In1 Pd3 in Pm-3m; optB88-vdW (remark: without LO-TO splitting); highest zone-center phonon: 192 cm-1
Al1 In1 Mg1 Te4 in I-4, +1% uniaxial strain along [100]; DFT-PBEsol (remark: without LO-TO splitting); highest zone-center phonon: 319 cm-1
ordered Sn0.5Ge0.5S0.25Se0.5Te0.25 in Pmm2; DFT (r2SCAN) (remark: without LO-TO splitting); highest zone-center phonon: 223 cm-1
Mg3Zn3S2Se4 in Cm, +2% uniaxial strain along [010], other dimensions held; DFT (r2SCAN) (remark: without LO-TO splitting); highest zone-center phonon: 339 cm-1
S2 Te1 Zn3 in I2_12_12_1, +1% biaxial strain in the (001) plane; DFT (r2SCAN) (remark: without LO-TO splitting); highest zone-center phonon: 316 cm-1
Al1 O6 Sr2 Ta1 in Fm-3m, on the lattice of Ba2AlTaO6; SG4 (remark: without LO-TO splitting); highest zone-center phonon: 788 cm-1
Ga1 Hf1 Pt2 in P6_3/mmc, +1.5% biaxial strain in the (11-20) plane, other dimensions held; PET-OMAD-S (machine-learned potential) (remark: without LO-TO splitting); highest zone-center phonon: 206 cm-1
breithauptite (NiSb) in P63/mmc; DFT-PBEsol (remark: without LO-TO splitting); highest zone-center phonon: 266 cm-1
Ag1 Pd3 Ta6 in Amm2; EAM (force field) (remark: without LO-TO splitting); highest zone-center phonon: 172 cm-1
LuSH in P63/mmc; DFT (r2SCAN) (remark: without LO-TO splitting); highest zone-center phonon: 1262 cm-1
ordered Si0.5Sn0.25Ge0.25 in Cc, -2% uniaxial strain along [001]; SevenNet-0 (machine-learned potential) (remark: without LO-TO splitting); highest zone-center phonon: 438 cm-1
NaCa2AlS4 in I-42m; DFT (r2SCAN) (remark: without LO-TO splitting); highest zone-center phonon: 429 cm-1
Ba1 Bi2 Ca1 Zn1 in Cmc2_1, +1% biaxial strain in the (001) plane; DFT-PBEsol (remark: without LO-TO splitting); highest zone-center phonon: 215 cm-1
ordered Sr3Si0.5Ge0.5O in Imm2, at 2 GPa; DFT-PBEsol (remark: without LO-TO splitting); highest zone-center phonon: 370 cm-1
ordered Ba1.5Sr1.5OSe2 in C2; MACE-MPA-0+D3(BJ) (machine-learned potential) (remark: without LO-TO splitting); highest zone-center phonon: 248 cm-1
Cs1 Li1 Na1 P1 in R3m; DFT-PBEsol (remark: without LO-TO splitting); highest zone-center phonon: 330 cm-1
O6 Pt1 Sr1 Te1 in P312, -1.5% biaxial strain in the (0001) plane; DFT (r2SCAN) (remark: without LO-TO splitting); highest zone-center phonon: 683 cm-1
lonsdaleite Si, -2% biaxial strain in the (11-20) plane; PET-OMAD-S (machine-learned potential) (remark: without LO-TO splitting); highest zone-center phonon: 511 cm-1 [experiment: unstrained Si (4-layer polytype, P63/mmc): highest zone-centre phonon 516 cm⁻¹ (powder, Raman at room temperature)]
Ga3Al2P4Bi in R3m; MACE-MPA-0 (machine-learned potential) (remark: without LO-TO splitting); highest zone-center phonon: 427 cm-1
Ag1 Ba2 C1 Co1 in P4/mmm, at 6 GPa; hybrid DFT (HSE06) (remark: without LO-TO splitting); highest zone-center phonon: 702 cm-1
Ag2 Cu2 Te4 Ti1 in I-42m, +1.5% biaxial strain in the (001) plane; PET-MAD-S 1.6 (machine-learned potential) (remark: without LO-TO splitting); highest zone-center phonon: 266 cm-1
Cu7 V1 in Fm-3m; PET-OMat-S (machine-learned potential) (remark: without LO-TO splitting); highest zone-center phonon: 270 cm-1
ZnCdO2 in P4/mmm, +2.4% uniaxial strain along [001]; PBEsol+U (remark: without LO-TO splitting); highest zone-center phonon: 463 cm-1
B3 In2 P5 in Imm2; PET-OMAD-S (machine-learned potential) (remark: without LO-TO splitting); highest zone-center phonon: 725 cm-1
Li1 Nb1 O6 S1 in R3; DFT-PBEsol (remark: doubtful: two programs disagree under PBEsol; without LO-TO splitting); highest zone-center phonon: 922 cm-1
Al4 As3 N1 in Amm2, +3% biaxial strain in the (010) plane, other dimensions held; DFT-PBEsol (remark: without LO-TO splitting); highest zone-center phonon: 527 cm-1
ordered BeMgSe1.5S0.5 in Cm; PET-MAD-S 1.6+D3(BJ) (machine-learned potential) (remark: without LO-TO splitting); highest zone-center phonon: 529 cm-1
C7 Si4 Sn1 in P1; GFN1-xTB (tight binding) (remark: without LO-TO splitting); highest zone-center phonon: 1480 cm-1
ordered CaIn0.5Ga0.5N in P4mm, at 6 GPa; PET-OMat-S (machine-learned potential) (remark: without LO-TO splitting); highest zone-center phonon: 697 cm-1
ordered In0.5Al0.25Ga0.25S in P1, on the lattice of In2AlGaSe4; DFT (r2SCAN) (remark: without LO-TO splitting); highest zone-center phonon: 443 cm-1
Ge1 N1 in Pnnm; DFT-PBEsol (remark: without LO-TO splitting); highest zone-center phonon: 841 cm-1
Cd1 Hg6 Se7 in R3m; DFT (r2SCAN) (remark: without LO-TO splitting); highest zone-center phonon: 184 cm-1